Within PBEsol, ordered Ga₀.₅Al₁.₅O₃ (Cm) (-1.5% (001) biaxial strain) is found to have a unit-cell parameter a of 11.78 Å, a length of lattice vector b of 2.916 Å, a cell parameter along the c axis of 5.733 Å, a D_calc of 4.284 g/cm³, a mean distance to the closest neighbouring atom of 1.793 Å and a minimum distance from O to its nearest neighbors of 1.754 Å.

HfZrS4 (Cmmm) was studied in LDA, where its calculated minimum direct band gap equals 0.220 eV.

Within PBEsol, AlCuMn₂ (Pmmm) ([010], [100] shear strain component = +2.25%) is found to have a mean distance to the closest neighbouring atom of 2.549 Å, a minimum distance from Cu to its nearest neighbors of 2.542 Å and a longest Cu–neighbour distance in the first coordination sphere of 2.679 Å.

MoNbSi₄ (Cmmm) was studied in PET-OMat-S (machine-learned potential), where its shear modulus (VRH average) equals 134.3 GPa and its Young's modulus (Voigt–Reuss–Hill average) equals 324.5 GPa.

Within PBE, Co₃NiSi₈ (Pmmm) (ε_[001] = +3%, uniaxial) is found to have a unit-cell parameter a of 3.799 Å, a length of lattice vector b of 5.279 Å, a cell parameter along the c axis of 7.805 Å, a D_calc of 4.883 g/cm³, a mean distance to the closest neighbouring atom of 2.321 Å and a minimum distance from Co to its nearest neighbors of 2.317 Å.

Within PBEsol, Cs2LiGaBr6 (P4/mmm) is found to have a unit-cell parameter a of 5.323 Å, a cell parameter along the c axis of 10.82 Å, a D_calc of 4.451 g/cm³ and a mean distance to the closest neighbouring atom of 2.776 Å.

F₂Na₄Se₂Sr (P4/mmm) was studied in PBE+D2, where its calculated energy band gap equals 1.4 eV.

Within rev-vdW-DF2, Ga2Se2Te (R3m) is found to have a volume per atom of 24 Å3/atom. As measured, Ga2Se2Te (I41md) has a volume of 28.26 Å³/atom (diffraction).

ilmenite-type LiNbO₃ (-2.4% (0001) biaxial strain) was studied in r2SCAN+D3(BJ), where its volume per atom equals 11 Å3/atom. In experiments on unstrained LiNbO3 (R-3), the volume is 11.26 Å³/atom (diffraction).

Within PBEsol, PtSi₄Ti₃ (Pm) (+0.8% (001) biaxial strain) is found to have a N(E) within ~0.2 eV of EF of 0.652 states/eV per atom, a strain energy Es of 0.991 meV atom⁻¹ and a mean in-plane stress σ∥ (positive = tensile) of 1.475 GPa.

Within PBE, CsInHf2O6 (P4/mmm) (remark: without LO-TO splitting) is found to have a highest-frequency Γ mode without LO–TO splitting of 837 cm-1.

Within MACE-MPA-0 (machine-learned potential), ordered Sr₀.₅Ca₀.₅HfO₃ (Fm3̄m) is found to have a compression modulus of 167 GPa.